{"compound": "SrCaAlTaO6", "space_group": "F-43m, No. 216", "method": "PET-OMat-S (machine-learned potential)", "GH [GPa]": 99.72, "VRH-averaged elastic modulus E [GPa]": 250.8, "elastic stiffness constant C11 [GPa]": 300.1, "elastic stiffness constant C12 [GPa]": 108.6, "elastic stiffness constant C44 [GPa]": 102.4, "Poisson's ratio from the Hill-averaged bulk and shear moduli": 0.258}
{"compound": "half-Heusler ScPdSb", "space_group": "F-43m", "method": "DFT (PBE)", "GH [GPa]": 45.79, "VRH-averaged elastic modulus E [GPa]": 119.1, "elastic stiffness constant C11 [GPa]": 145.5, "elastic stiffness constant C12 [GPa]": 76.32, "elastic stiffness constant C44 [GPa]": 55.28}
{"compound": "molybdenum boride (MoB2)", "space_group": "P6/mmm, No. 191", "system": "same cell size and shape as VB2", "measured": "unstrained MoB2 (phase not stated): Young's modulus = 569 GPa", "method": "PET-MAD-S 1.6 (machine-learned potential)", "GH [GPa]": 202.5, "VRH-averaged elastic modulus E [GPa]": 529.3, "elastic stiffness constant C11 [GPa]": 676.0, "elastic stiffness constant C12 [GPa]": 282.9, "elastic stiffness constant C13 [GPa]": 381.2, "elastic stiffness constant C33 [GPa]": 680.4}
{"compound": "Fe3CoNi8 intermetallic", "space_group": "P2/m, No. 10", "method": "MACE-MPA-0 (machine-learned potential)", "GH [GPa]": 101.2, "VRH-averaged elastic modulus E [GPa]": 260.9}
{"compound": "gallium lutetium oxide (GaLuO3)", "space_group": "R32, No. 155", "method": "MACE-MPA-0+D3(BJ) (machine-learned potential)", "GH [GPa]": 73.59, "VRH-averaged elastic modulus E [GPa]": 195.0, "elastic stiffness constant C11 [GPa]": 306.4, "elastic stiffness constant C12 [GPa]": 152.0, "elastic stiffness constant C13 [GPa]": 126.5, "elastic stiffness constant C33 [GPa]": 257.4}
{"compound": "ordered Sc0.6In0.4N", "space_group": "R-3m, No. 166", "method": "MACE-MPA-0 (machine-learned potential)", "GH [GPa]": 106.3, "VRH-averaged elastic modulus E [GPa]": 265.1, "elastic stiffness constant C11 [GPa]": 365.9, "elastic stiffness constant C12 [GPa]": 116.1, "elastic stiffness constant C13 [GPa]": 81.68, "elastic stiffness constant C33 [GPa]": 295.9}
{"compound": "ScGa2Al2N5", "space_group": "C2/m", "method": "PET-OMat-S (machine-learned potential)", "GH [GPa]": 133.7, "VRH-averaged elastic modulus E [GPa]": 333.0, "Poisson's ratio from the Hill-averaged bulk and shear moduli": 0.245, "polycrystalline P-wave velocity [km s⁻¹]": 8.624, "shear sound speed (polycrystalline) [km s⁻¹]": 5.012, "Debye temperature derived from elastic moduli [K]": 778.5}
{"compound": "GeTe", "space_group": "P63/mmc, No. 194", "measured": "GeTe (R3m): shear modulus = 20 GPa (resonant ultrasound spectroscopy at room temperature), Young's modulus = 50.9 GPa (resonant ultrasound spectroscopy at room temperature), Poisson's ratio = 0.27 (resonant ultrasound spectroscopy at room temperature), longitudinal speed of sound = 3437 m/s; GeTe (rhombohedral, R3m): transverse speed of sound = 1.959 km/s (ceramic, 300 K, ultrasonic flaw detector)", "method": "DFT (PBEsol)", "GH [GPa]": 29.30, "VRH-averaged elastic modulus E [GPa]": 73.81, "relative energy vs. the R3m polymorph [meV atom⁻¹]": 66.76, "Poisson's ratio from the Hill-averaged bulk and shear moduli": 0.259, "polycrystalline P-wave velocity [km s⁻¹]": 3.855, "shear sound speed (polycrystalline) [km s⁻¹]": 2.198}
{"compound": "cubic perovskite PbSnO3", "method": "MACE-MPA-0 (machine-learned potential)", "GH [GPa]": 76.28, "VRH-averaged elastic modulus E [GPa]": 195.3, "elastic stiffness constant C11 [GPa]": 258.2, "elastic stiffness constant C12 [GPa]": 93.35, "elastic stiffness constant C44 [GPa]": 72.42}
{"compound": "FeCoPtNi intermetallic", "space_group": "Pmmm, No. 47", "method": "EAM (force field)", "GH [GPa]": 51.74, "VRH-averaged elastic modulus E [GPa]": 142.0}
{"compound": "Al3NPAs", "space_group": "P3m1, No. 156", "method": "r2SCAN meta-GGA", "GH [GPa]": 45.30, "VRH-averaged elastic modulus E [GPa]": 118.0, "elastic stiffness constant C11 [GPa]": 149.7, "elastic stiffness constant C12 [GPa]": 75.61, "elastic stiffness constant C13 [GPa]": 54.63, "elastic stiffness constant C33 [GPa]": 233.2}
{"compound": "InGa3S4", "space_group": "P3m1", "method": "PET-OMAD-S+D3(BJ) (machine-learned potential)", "GH [GPa]": 22.23, "VRH-averaged elastic modulus E [GPa]": 55.95, "elastic stiffness constant C11 [GPa]": 106.7, "elastic stiffness constant C12 [GPa]": 33.07, "elastic stiffness constant C13 [GPa]": 15.78, "elastic stiffness constant C33 [GPa]": 43.94}
{"compound": "indium gallium phosphide (In2GaP3)", "space_group": "P3m1, No. 156", "method": "r2SCAN meta-GGA", "GH [GPa]": 39.14, "VRH-averaged elastic modulus E [GPa]": 99.54, "elastic stiffness constant C11 [GPa]": 129.7, "elastic stiffness constant C12 [GPa]": 45.27, "elastic stiffness constant C13 [GPa]": 39.24}
{"compound": "open-framework Si (Si24)", "measured": "Si (Fd-3m): shear modulus = 68.1 GPa (treated as isotropic solid), Young's modulus = 165 GPa, Poisson's ratio = 0.23 (substrate, approximate); Si (diamond, Fd-3m): Knoop hardness = 1150 kgf/mm², or 11.28 GPa (300 K)", "method": "DFT-LDA", "GH [GPa]": 49.57, "VRH-averaged elastic modulus E [GPa]": 124.3, "relative energy vs. the C2/m polymorph [meV atom⁻¹]": 27.39, "Poisson's ratio from the Hill-averaged bulk and shear moduli": 0.254, "Vickers hardness HV from an empirical formula [GPa]": 7.485}
{"compound": "Li2PbMgP2O8", "space_group": "P-3", "method": "SevenNet-0 (machine-learned potential)", "GH [GPa]": 42.60, "VRH-averaged elastic modulus E [GPa]": 109.3, "elastic stiffness constant C11 [GPa]": 146.8, "elastic stiffness constant C12 [GPa]": 62.21, "elastic stiffness constant C13 [GPa]": 52.96, "elastic stiffness constant C33 [GPa]": 129.1}
{"compound": "Zr4Al2CN", "space_group": "P-3m1, No. 164", "method": "PET-OMAD-S (machine-learned potential)", "GH [GPa]": 82.86, "VRH-averaged elastic modulus E [GPa]": 203.3, "elastic stiffness constant C11 [GPa]": 230.3, "elastic stiffness constant C12 [GPa]": 71.55, "elastic stiffness constant C13 [GPa]": 71.94, "elastic stiffness constant C33 [GPa]": 224.2}